Simulation summary

HSE06 predicts that cubic BaBrI [No. 216] has a theoretical Eg^dir of 5.229 eV. In the lab, BaBrI (Pnma) shows a band gap of 5.58 eV (measured exciton peak).
r2SCAN gives KCr2F7 [Cmmm] a net magnetic moment μ of 0.00 μB per atom.
EAM (force field) predicts that hexagonal Co₆TaW [No. 187] has a frequency of the lowest Γ-point optical mode (negative values denote imaginary frequencies) of 41.42 cm-1.
LDA gives orthorhombic NiSi [No. 59] (uniaxially strained by -2.25% along [100]) a near-Fermi-level density of states (DOS, window half-width ≈ 0.2 eV) of 0.259 states/eV per atom, a mean Fermi velocity ⟨vF⟩ of 5.929 10⁵ m/s, a strain energy of 1.434 meV atom⁻¹ and a uniaxial stress (tension positive) of -1.901 GPa.
revPBE predicts that cubic NNb [No. 225] (remark: doubtful: the cell's symmetry or starting geometry may have kept it from a lower structure) has a single-crystal elastic constant C44 of 80.86 GPa. As measured, it has a C44 of 117 GPa (295 K, neutron scattering).
r2SCAN+rVV10 gives tetragonal CdS₂Sn [No. 99] a length of lattice vector a of 4.998 Å, a unit-cell parameter c of 3.915 Å, a volumetric mass density of 5.013 g/cm^3 and a mean distance to the closest neighbouring atom of 2.621 Å.
PBE+SOC predicts that PbSi [I-4m2] has a near-Fermi-level density of states (DOS, window half-width ≈ 0.2 eV) of 0.490 states/eV per atom and a mean Fermi velocity ⟨vF⟩ of 11.13 10⁵ m/s.
r2SCAN predicts that orthorhombic GeSc₂SeTe₃ [No. 44] (uniaxial strain ∥ [010]: +1.6%, transverse dimensions constant) (remark: doubtful) has a shortest Ge nearest-neighbour distance of 2.832 Å and a longest Ge–neighbour distance in the first coordination sphere of 3.100 Å.
optB88-vdW predicts that HfTi3O8 [Cmmm] (-1.5% biaxial strain in the (100) plane) has a harmonic mean of the directional hole effective masses of 2.665 m₀.
GFN1-xTB (tight binding) predicts that Sn7C [P-43m] has an atomic volume of 28.1 Å³/atom.
PBEsol gives a sheet of TlI an E_vac − E_VBM of 5.12 eV.
optB88-vdW predicts that tetragonal ReTa [No. 129] has a near-Fermi-level density of states (DOS, window half-width ≈ 0.2 eV) of 0.661 states/eV per atom and a mean Fermi velocity ⟨vF⟩ of 3.729 10⁵ m/s.
PBEsol gives δ-AuSn [P63/mmc] (+2% uniaxial strain along [1-100], other dimensions held) a near-Fermi-level density of states (DOS, window half-width ≈ 0.2 eV) of 0.324 states/eV per atom, a mean Fermi velocity ⟨vF⟩ of 11.24 10⁵ m/s, a strain energy of 2.996 meV atom⁻¹ and a uniaxial stress (tension positive) of 2.003 GPa.
PBEsol gives Rb4PtPdC4 [P-3m1] (+3% biaxial strain in the (0001) plane) a length of lattice vector a of 5.500 Å, a unit-cell parameter c of 10.41 Å, a volumetric mass density of 4.208 g/cm^3, a mean distance to the closest neighbouring atom of 2.191 Å, a shortest Pt nearest-neighbour distance of 1.960 Å and a longest Pt–neighbour distance in the first coordination sphere of 1.960 Å.
PBE predicts that ScGe2TaO6 [P4/mmm] (remark: doubtful: it includes the strain energy of another functional's geometry) has a heat of formation of -1.98 eV atom⁻¹.
MACE-MPA-0 (machine-learned potential) gives beta-MoSi₂ [No. 180] an atomic volume of 13.5 Å³/atom. Experimentally, MoSi2 (I4/mmm) has a volume of 13.42 Å³/atom (diffraction).